DFT results

DFT-r2SCAN run on Ba3In2O6 (I4/mmm) finished: cell volume per atom = 17.4 Å3/atom [experimental value: volume = 17.33 Å³/atom (diffraction)]
DFT-PBEsol run on EuGaPb (P63/mmc, #194) finished: cell volume per atom = 26.4 Å3/atom
MACE-MPA-0 (machine-learned potential) run on Cd2Mg2S3Se (Cmm2, #35) finished: cell volume per atom = 25.7 Å3/atom
SOGGA run on CZr6 (P-31m, #162) finished: cell volume per atom = 20.4 Å3/atom
DFT-r2SCAN run on BiO8SiSrV (P3, #143) finished: cell volume per atom = 13.3 Å3/atom
PET-MAD-S 1.6 (machine-learned potential) run on CdH6Si (R-3, #148) finished: cell volume per atom = 10.3 Å3/atom
DFT-HSE06 run on Ti3Sn (Pm-3m), +0.8% biaxial strain in the (001) plane finished: cell volume per atom = 17.9 Å3/atom
MACE-MPA-0 (machine-learned potential) run on MnO6ReSr2 (Fm-3m, #225), 16 GPa finished: cell volume per atom = 12.1 Å3/atom
vdW-DF-cx run on As2CaO8Sn (C2/m, #12) finished: cell volume per atom = 13.4 Å3/atom
DFT-r2SCAN run on MnFePdNi5 (Amm2) finished: cell volume per atom = 11.7 Å3/atom
DFT-PBEsol run on Ni2CoGaO6 (R3), +1% biaxial strain in the (0001) plane finished: cell volume per atom = 9.0 Å3/atom
r²SCAN+D3(BJ)-ATM run on PdWZr6 (I4/mmm, #139) finished: cell volume per atom = 20.6 Å3/atom
rev-vdW-DF2 run on 1T-zirconium ditelluride (P-3m1, #164), -1% [11-20] uniaxial strain finished: cell volume per atom = 29.7 Å3/atom
DFT-r2SCAN run on AlGaHgSe3Te (P1, #1) finished: cell volume per atom = 27.9 Å3/atom
DFT-r2SCAN run on In4IrPt3Sr2 (P-4m2, #115), 1.5 GPa finished: cell volume per atom = 22.6 Å3/atom
DFT-PBEsol run on CuPPtTe2 (Cmc21, #36) finished: cell volume per atom = 21.1 Å3/atom